r2SCAN run on MgSn4O2(BO3)2 in P-4 finished: average volume per atom = 17.2 Å^3/atom
r2SCAN run on KBrO3 in R3m finished: average volume per atom = 17.0 Å^3/atom; vs lab value: volume 16.95 Å³/atom (diffraction)
r2SCAN run on ThSe in P-6m2 finished: average volume per atom = 27.2 Å^3/atom; vs lab value: ThSe (Fm-3m): volume 25.19 Å³/atom (diffraction)
r2SCAN+rVV10 run on CsSrGaH6 in F-43m finished: average volume per atom = 16.5 Å^3/atom
r2SCAN run on Li2O in P63mc finished: average volume per atom = 8.2 Å^3/atom; vs lab value: Li2O (Fm-3m): volume 8.19 Å³/atom (diffraction)
r2SCAN+rVV10 run on LiHgBS3 in Cc finished: average volume per atom = 20.3 Å^3/atom
r2SCAN+rVV10 run on β-Ga2Se3 in Cc finished: average volume per atom = 24.6 Å^3/atom; vs lab value: volume 24.56 Å³/atom (diffraction)
PBE run on ZrBeB4 in Cmmm finished: average volume per atom = 8.7 Å^3/atom
PBEsol run on SrBe2Si2 in I4/mmm finished: average volume per atom = 15.8 Å^3/atom
r2SCAN+rVV10 run on Ga2GeSe2 in P3m1 finished: average volume per atom = 24.3 Å^3/atom
r2SCAN run on AlVO4 in I-4 finished: average volume per atom = 20.4 Å^3/atom
r2SCAN run on Ta4NiH5 in I-4m2 finished: average volume per atom = 9.5 Å^3/atom